Calculated properties

| crystal | symmetry | case | method | remark | result | measured |
|---|---|---|---|---|---|---|
| silver mercury bromide Ag6HgBr8 | Fm-3m, No. 225 | (311) surface plane | r2SCAN | - | surface energy 0.2 J/m² | - |
| cadmium bromide CdBr | R-3m, No. 166 | temperature: 300 | Boltzmann equation in r2SCAN+rVV10 | relaxed again to a c axis 8% shorter than its try's | average lattice thermal conductivity at 300 K (r2SCAN) 1.28 W/(m K); minimum over directions of the lattice thermal conductivity κ_l at 300 K from r2SCAN Boltzmann transport 0.65 W/(m K); r2SCAN Boltzmann-transport lattice thermal conductivity anisotropy (highest/lowest direction) at 300 K 2.43; mean ratio of phonon line width to phonon frequency at 300 K (DFT-BTE, r2SCAN) 5.80 %; r2SCAN BTE coherent share of κ_lat at 300 K 5.00 % | - |
| La3CSb | Cmcm, No. 63 | - | r2SCAN | the magnetic order is undecided | largest local moment 0.16 μ_B; J_s 0.13 T; magnitude of the spin polarization at the Fermi level 12 % | - |
| InGeSe3 | R-3, No. 148 | temperature: 600, bands: hse06, carriers: electrons, doping: 19 | AMSET without the carriers' screening of phonons (r2SCAN's bands fitted to HSE06's, with spin-orbit coupling) | - | n-type carrier mobility at 600 K computed with AMSET 136 cm² V⁻¹ s⁻¹; electron drift mobility along the second-best axis at T = 600 K from AMSET 162 cm² V⁻¹ s⁻¹; polar optical phonon (POP) fraction of intrinsic electron scattering at 600 K 96 %; 1/τ_POP (electrons, pure crystal, 600 K) 77.7 per ps; AMSET carrier mobility at an n-type doping level of 10¹⁹ cm⁻³ and T = 600 K 110 cm² V⁻¹ s⁻¹; σ (AMSET, n_e = 10¹⁹ cm⁻³, T = 600 K) 176 S/cm | - |
| pyrite-type germanium oxide | - | - | r2SCAN+rVV10 | - | G-modulus 174 GPa; Young's modulus of elasticity 435 GPa | GeO2 (amorphous): Young's modulus = 43 GPa; GeO2 (rutile structure, P42/mnm): shear modulus = 150.8 GPa (298 K, isotropic average) |
| trisodium antimonate | P2/c, No. 13 | - | r2SCANh | - | E_form -1.8 eV/atom | Na3SbO4 (phase not stated): formation enthalpy = -352 kcal/mol (298 K) |
| L21 YAg2In | - | - | r2SCAN | - | V/N 21 Å^3/atom | volume = 20.66 Å³/atom (diffraction) |
| intermetallic YCo3 | Cmcm, No. 63 | - | r2SCAN | - | largest local moment 1.87 μ_B; J_s 0.83 T; magnitude of the spin polarization at the Fermi level 36 % | YCo3 (R-3m): ordered moment = 0.8 μB (single crystal, for Co, polarised neutron diffraction); YCo3 (phase not stated): saturation moment per atom = 0.38 μB (4.2 K, crystalline compound) |
| Zr4ON | P-3m1 | - | r2SCAN | - | r2SCAN resistivity of a square wire of width 8 nm at 300 K 49.9 uOhm cm | - |
| (0001) intermetallic Ti3Co4Zn surface | R-3m, No. 166 | - | r2SCAN | - | work function φ 4.6 eV | - |
| intermetallic LaRhSn | P-62m, No. 189 | - | isotropic Eliashberg theory in PBEsol, with spin-orbit coupling | - | isotropic Eliashberg T_c with SOC 3.5 K | - |
| β-tantalum heminitride | - | - | derived from Eliashberg theory (on r2SCAN's linear response, with PBEsol's spin-orbit correction) | - | J_d (clean limit) 2.6 MA/cm² | - |
| indium selenide InSe3 | P1, No. 1 | - | HSE06 | - | E_form -0.4 eV/atom | - |
| calcium ferrate(VI) | P2/c, No. 13 | - | Boltzmann equation in r2SCAN | without scattering by spins | r2SCAN Boltzmann-transport lattice thermal conductivity anisotropy (highest/lowest direction) at 300 K 2.63; minimum over directions of the lattice thermal conductivity κ_l at 300 K from r2SCAN Boltzmann transport 2.06 W/(m K); average lattice thermal conductivity at 300 K from the Boltzmann transport equation with r2SCAN 3.56 W/(m K); direction-averaged κ_L (r2SCAN, 300 K, 50 nm grains) 2.6 W/(m K) | - |
| stannite CZSiS | I-42m, No. 121 | - | r2SCAN | - | bulk modulus B 88 GPa | - |
| intermetallic Hf2NbIn | Cmcm, No. 63 | - | r2SCAN | - | crystallographic density D_x 11.37 g/cm³; energy relative to competing phases 19 meV atom⁻¹; atomization energy per atom 5.55 eV/atom; density of states at the Fermi energy 0.83 per eV per atom | - |
| (210) double perovskite Ba2ZnMoO6 surface | - | - | r2SCAN+rVV10 | - | surface energy 1.2 J/m² | - |
| Ti6Si2B | P-62m, No. 189 | - | r2SCAN | - | bulk modulus B 158 GPa | - |
| Sc4Sb3Se | Cmmm, No. 65 | - | r2SCAN, for the best-conducting or the mean polarisation | above a zero of ε1 at 0.80 eV that is too damped to count | lowest plasmon energy (best-conducting or mean polarization) 16.10 eV | - |
| (010) intermetallic Y2Ga surface | Pnma, No. 62 | - | r2SCAN+rVV10 | - | work function φ 3.4 eV | - |
| Sc4SbTe3 | I4/mmm, No. 139 | - | vdW-DF3-opt2 | - | net magnetization 0.0 μB/atom | - |
| MgZn4O5 | P3m1 | - | r2SCANh | - | calculated min. direct gap 2.36 eV; crystallographic density D_x 5.18 g/cm³; energy relative to competing phases 23 meV atom⁻¹ | Zn0.8Mg0.2O (alloy, Fm-3m): smallest direct gap = 4.73 eV (film, abstract says band gap) |
| barium copper tin sulfide | P3_121, No. 152 | - | r2SCAN+rVV10 | - | bulk modulus B 62 GPa | - |
| Sc2SbTe | P6_3/mmc, No. 194 | - | r2SCAN+rVV10 | - | E_form -1.3 eV/atom | - |